Calculated properties

Calculations on hexagonal KLu$_2$AuO$_4$ in P-6m2 with r²SCAN+rVV10 yield a calculated band gap of 3.0 eV.
With HSE06, we obtain for cubic SrPb$_3$Se$_4$ in Pm-3m a calculated band gap of 0.8 eV.
With r2SCAN, we obtain for NiOsSi in Pnma a calculated band gap of 0.0 eV.
Calculations on tetragonal SbPO$_4$ in I4$_1$ with HSE06 yield a calculated band gap of 4.5 eV.
In experiments on LiF (Fm-3m), the band gap is 13.6 eV (direct, at zone centre). With an optimally tuned hybrid, we obtain for rock salt LiF a calculated band gap of 15.4 eV.
With HSE06, we obtain for tetragonal CsGaCl$_4$ in I4$_1$/a a calculated band gap of 6.0 eV.
With HSE06, we obtain for RbLaTiO4 in P4/nmm a calculated band gap of 4.1 eV.
With HSE06, we obtain for monoclinic NaMnSi$_2$O$_6$ in C2/c a calculated band gap of 3.0 eV.
With HSE06, we obtain for BaSrBi2O6 in R3 a calculated band gap of 1.3 eV.
With DD-r²SCANH with spin-orbit coupling, we obtain for Sr3SnTeS7 in P63 a calculated band gap of 4.0 eV.
With HSEsol, we obtain for triclinic TlAl$_2$TeBr$_5$ in P-1 a calculated band gap of 4.5 eV.
With DD-r²SCANH with spin-orbit coupling, we obtain for TlSrPbTaO6 in R3 a calculated band gap of 3.7 eV.
As measured, PbCrO4 (P21/c) has a band gap of 2.3 eV (monazite, monoclinic P21/n, optical absorption). Calculations on monoclinic PbCrO$_4$ with DD-r²SCANH with spin-orbit coupling yield a calculated band gap of 3.4 eV.
In experiments on CsCdBr3 (P63/mmc), the optical gap is 4.1 eV (experimental value quoted from earlier work). Calculations on CsCdBr3 in P63/mmc with HSE06 yield a calculated band gap of 4.1 eV.
With DD-r²SCANH, we obtain for Be3P4O13 in P1 a calculated band gap of 10.7 eV.
Calculations on tetragonal K$_2$NpO$_4$ in I4/mmm with HSE06 yield a calculated band gap of 3.6 eV.
Measurements on BaZrO3 (cubic perovskite, Pm-3m) find a band gap of 5.3 eV. With r2SCAN, we obtain for BaZrO3 in Imma a calculated band gap of 3.7 eV.
Calculations on Rb5Sc3Mo2S10 in C2/m with HSE06 yield a calculated band gap of 2.4 eV.
With HSE06, we obtain for Ga2Al2Te3Se in P3m1 a calculated band gap of 1.4 eV.
With r2SCAN, we obtain for orthorhombic SrCa$_2$PbO in Pmma a calculated band gap of 0.0 eV.
Calculations on RaCuScSe3 in Cmcm with DD-r²SCANH with spin-orbit coupling yield a calculated band gap of 1.6 eV.
With HSE06, we obtain for monoclinic AgAuSe$_2$ in C2/m a calculated band gap of 0.0 eV.
Calculations on orthorhombic BaAg$_2$O$_4$ in Fmmm with HSE06 yield a calculated band gap of 2.4 eV.
With HSE06, we obtain for cubic ZrAuGa in F-43m a calculated band gap of 0.9 eV.
Calculations on orthorhombic FeBe$_3$ in Pmmn with PBEsol yield a calculated band gap of 0.0 eV.
Calculations on monoclinic WO$_2$(TeO$_3$) in C2 with HSE06 yield a calculated band gap of 4.4 eV.
With r2SCAN, we obtain for monoclinic Na$_2$Ir$_3$PdB$_4$ in C2 a calculated band gap of 0.0 eV.
Calculations on Cs2BiInI6 in C2/m, No. 12 with HSE06 yield a calculated band gap of 1.0 eV.
With HSE06, we obtain for monoclinic Li$_3$B$_2$O$_4$F in C2/c a calculated band gap of 8.0 eV.
Calculations on rhombohedral LuAl(BO$_3$)$_2$ in R-3 with DD-RSH-CAM with spin-orbit coupling yield a calculated band gap of 9.8 eV.
When AgBiS2 (phase not stated) is measured, the band gap is 0.9 eV (reflectivity). With HSE06, we obtain for orthorhombic AgBiS$_2$ in Pnma a calculated band gap of 1.8 eV.
As measured, Ag2O (Pn-3m) has a band gap of 1.2 eV (300 K). Calculations on anti-CdI2-type Ag$_2$O with r²SCAN+D4 yield a calculated band gap of 0.0 eV.